Formula, Symmetry, Case, Functional, Remark, Result, observed
Ca2O4Th, "Cmcm, orthorhombic", -, r²SCAN+rVV10, -, heat of formation -3.53 eV atom⁻¹, -
Os3SiV4, "Im-3m, cubic", spin-unpolarized, r2SCAN, -, heat of formation -0.23 eV atom⁻¹, -
Bi2LiLuNa2, "P-4m2, tetragonal", -, r²SCAN+rVV10, -, net magnetic moment μ 0.00 μB per atom, -
AgBi2, "I4/mcm, tetragonal", -, r2SCAN, -, bulk elastic modulus 65 GPa, -
AgF2K, "I41/amd, tetragonal", -, an optimally tuned hybrid (PBE-based), -, tuned short-range exact-exchange admixture 46.8 %; spatial spread of the Wannier orbital on which the hybrid functional is tuned 2.23 Å², -
cubic perovskite H3LiSr, -, -, HSE06, -, calculated minimum direct band gap 3.94 eV, -
BReW, "C2/m, monoclinic", -, r2SCAN, -, elastic shear modulus 204.8 GPa; Young's modulus 519 GPa, -
wolframite-type MnMoO4, P2/c, -, HSE06, -, average volume per atom 11.4 A^3/atom, MnMoO4 (C2/m): volume = 14.23 Å³/atom (diffraction)
Cu2MgO4Ti, "P2/m, monoclinic", spin-unpolarized, r2SCAN, -, bulk elastic modulus 151 GPa, -
ReSi, "P213, cubic", -, r2SCAN, -, bulk elastic modulus 266 GPa, -
CaLa2O6Ti, "P21/c, monoclinic", -, r²SCANh, -, average volume per atom 13.5 A^3/atom, -
HfO7Ta2, "P21, monoclinic", spin-unpolarized, HSE06, -, calculated minimum direct band gap 5.04 eV; calculated density 8.61 g/cc, -
AsCoLiO4, "Pnma, orthorhombic", -, r²SCAN+U, -, calculated density 4.46 g/cc; energy relative to competing phases 5 meV/atom, -
As3GaLi4Mn, "Pmmn, orthorhombic", -, r²SCAN+rVV10, -, highest magnetic moment on any atom 3.98 Bohr magnetons; saturation magnetisation μ_0M_s 0.00 T; magnetic energy difference ΔE = E_other − E_FM (lowest-energy other order) -474 meV per magnetic atom, -
InTh, "Cmcm, orthorhombic", -, r2SCAN, the magnetic order is undecided, highest magnetic moment on any atom 0.08 Bohr magnetons; saturation magnetisation μ_0M_s 0.04 T; absolute value of the spin polarization at E_F 14 %; magnetic energy difference ΔE = E_other − E_FM (lowest-energy other order) 3 meV per magnetic atom, -
BaF6Pd, "R-3m, rhombohedral", -, r2SCAN, -, average volume per atom 14.5 A^3/atom, -
GaMnMoOs, "I-4m2, tetragonal", -, r2SCAN, -, elastic shear modulus 44 GPa; Young's modulus 123 GPa, -
Na2SrTiO4, I-4, -, r²SCANh, -, net magnetic moment μ 0.00 μB per atom, -
Cr2F6K, "P21/c, monoclinic", -, r²SCAN+U, -, average volume per atom 14.0 A^3/atom, -
AuNaS, "Cmcm, orthorhombic", -, HSE06 with spin-orbit coupling, -, difference between the direct and fundamental band gaps (HSE06+SOC) 0.25 eV; SOC-induced band gap narrowing (HSE06) 0.11 eV, -
NVZr, "P4/nmm, tetragonal", -, PBE, -, bulk elastic modulus 218 GPa, -
Mo6O27Os2Rb2, "P-3, trigonal", -, r²SCAN+U, -, net magnetic moment μ 0.00 μB per atom, -
Li2NbAs2, P-3m1, -, r2SCAN, -, calculated band gap E_g 0.00 eV, -
zinc-blende AsGa, "F-43m, cubic", -, GW (G₀W₀@r²SCAN), -, calculated band gap E_g 1.45 eV, "band gap = 1.43 eV (sphalerite, at Γ)"
CsHfO3Tl, "Amm2, orthorhombic", -, HSE06, -, calculated minimum direct band gap 3.82 eV; calculated density 7.65 g/cc, -
GdScVB6, Pmma, -, PBE, -, bulk elastic modulus 199 GPa, -
PPaS, "P4/nmm, tetragonal", -, r²SCAN+rVV10, the magnetic order is undecided, net magnetic moment μ 0.22 μB per atom, -
Fe2KS2, "I4/mmm, tetragonal", -, r²SCAN+rVV10, -, calculated density 3.78 g/cc; energy relative to competing phases 19 meV/atom; cohesive energy 4.21 eV atom⁻¹, -
Hf2OsTc, "Fm-3m, cubic", -, PBEsol, -, net magnetic moment μ 0.00 μB per atom, -
IrMo3Zr2, "P63/mmc, hexagonal", -, r2SCAN, -, average volume per atom 17.7 A^3/atom, -
BeNa2O2, "Ibam, orthorhombic", -, r2SCAN, -, calculated density 2.85 g/cc; energy relative to competing phases -13 meV/atom; cohesive energy 4.40 eV atom⁻¹, -
As2MnO7, "C2, monoclinic", "ion: Mg, by: interstitial", the learned potential PET-OMat (on structures that it relaxed and DFT didn't), -, MLIP-predicted E_m(Mg_i) 1.49 eV; 3D migration barrier of interstitial Mg (machine-learning potential) 2.65 eV, -